Computed values

According to DFT (PBE), AlBPSb (space group R3m) has a low-frequency dielectric constant of 11.6.
According to DFT (PBE), HfSnO₄ (space group Cmmm) (ε_biax = +3% in the (001) plane) has a lattice parameter a of 7.052 Å, a lattice parameter b of 7.104 Å, a unit-cell parameter c of 3.170 Å, a mass density of 7.554 g/cm³, a ⟨dNN⟩ of 2.096 Å and a distance from oxygen to the closest atom in its first coordination shell of 2.087 Å.
At the AM05 level, PbCdSe₂ (space group Cm) shows a calculated bandgap of 1.15 eV.
According to rSCAN, Sn₂Si₃Ge₅ (space group I-4m2) (ε_biax = -2.4% in the (001) plane) has a mean atomic volume of 23.4 A^3/atom.
In the lab, GeO2 (P42/mnm) shows a highest zone-centre phonon of 870 cm⁻¹ (rutile, single crystal, nonpolarized backscattering Raman). According to DFT (PBEsol), argutite (GeO₂) (remark: without LO-TO splitting) has an ω_max(Γ) of 817 cm^-1.
According to SevenNet-0 (machine-learned potential), CuGaSSe (space group I2₁2₁2₁) has an enthalpy of formation of -0.53 eV/atom.
According to DFT (PBEsol), TlPO3 (space group P-421c) (+0.5% uniaxial strain along [001]) has a harmonic mean of the directional hole effective masses of 1.276 mₑ, an E(ε) − E(0) of -0.018 meV per atom and a σ (uniaxial, tension positive) of 0.101 GPa.
According to PET-OMat-S (machine-learned potential), CoCu (space group C2/m) (-0.8% uniaxial strain parallel to [100]) has an E(ε) − E(0) of 0.376 meV per atom and a σ (uniaxial, tension positive) of -1.297 GPa.
According to r²SCAN+rVV10, WMo₃Te₈ (space group Imm2) (remark: doubtful: it includes the strain energy of another functional's geometry) has an enthalpy of formation of -0.24 eV/atom.
According to PET-MAD-S 1.6 (machine-learned potential), SnGe₂Si (space group Cm) (Cm ordering, 50% unlike pairs) has an energy difference ΔE with respect to the Cm arrangement having 62% dissimilar-atom pairs of 12.04 meV per atom.
At the MACE-MPA-0 (machine-learned potential) level, Pd₄GeSi (space group P-6) shows a softest optical mode frequency at q = 0 (negative if unstable) of 38.54 cm^-1.
According to HSE06 hybrid DFT, a 2D sheet of Sn₃WS₄Se₄ (remark: doubtful: this k-mesh is coarse for a metal) has a work function Φ of 5.37 eV.
According to optB86b-vdW, a 2D sheet of GeSe (uniaxially strained by +4.8% along a shortest lattice vector) has a softest optical mode frequency at q = 0 (negative if unstable) of -42.22 cm^-1.
At the DFT (PBEsol) level, SrW₆O₁₈ (space group P6/mmm) shows a mean atomic volume of 14.5 A^3/atom.
According to DFT (PBEsol), TiRuIrAl (space group P4mm) (+1% uniaxial strain along [110]) has a lattice parameter a of 3.053 Å, a unit-cell parameter c of 5.967 Å, a mass density of 10.99 g/cm³, a ⟨dNN⟩ of 2.596 Å, a distance from aluminum to the closest atom in its first coordination shell of 2.601 Å and a d_max from Al to its first coordination shell of 3.062 Å.
According to PBE+U, Rb2K4V2O7 (space group Pc) has an enthalpy of formation of -2.11 eV/atom.
At the PET-MAD-S 1.6 (machine-learned potential) level, Ga3AlN4 (space group Cm) (Cm order with 42% unlike pairs) shows an enthalpy of formation of -0.92 eV/atom.
When Ni3P2O8 (P21/c) is measured, a = 5.824, b = 4.694, c = 10.101 Å (on the paper's own axes). According to DFT (PBEsol), sarcopside-type Ni₃P₂O₈ (space group P2₁/c) has a lattice parameter a of 5.770 Å, a lattice parameter b of 4.663 Å, a unit-cell parameter c of 10.06 Å, a mass density of 4.491 g/cm³, a ⟨dNN⟩ of 1.660 Å and a β (conventional cell) of 91.13 deg.
According to optB88-vdW, WMoTe₄ (space group P-6m2) (remark: doubtful) has a me* of 0.88 mₑ.
At the DFT (PBEsol) level, rock salt LiCl (space group Fm-3m) (+1.6% strain along the [001] axis, no transverse cell relaxation) shows a ⟨dNN⟩ of 2.531 Å, a distance from chlorine to the closest atom in its first coordination shell of 2.531 Å and a d_max from Cl to its first coordination shell of 2.571 Å.
According to CHGNet 0.3.0 (machine-learned potential), TiNi4Al (space group F-43m) has a mean atomic volume of 12.2 A^3/atom.
At the SCAN level, ScAl₃N₄ (space group Cm) (same cell size and shape as GaAl₃N₄) shows a me* of 1.10 mₑ.
In experiments on unstrained SiC (4H, P63mc), the band gap is 3.26 eV (300 K). At the PBE0@PBE level, 4H-SiC (space group P6₃mc) (ε_biax = +2.4% in the (0001) plane) shows a calculated bandgap of 3.66 eV.
According to MACE-MPA-0 (machine-learned potential), Ta₃Nb₅N₈ (space group P3m1) (ε_biax = -0.8% in the (0001) plane) has a mean atomic volume of 10.8 A^3/atom.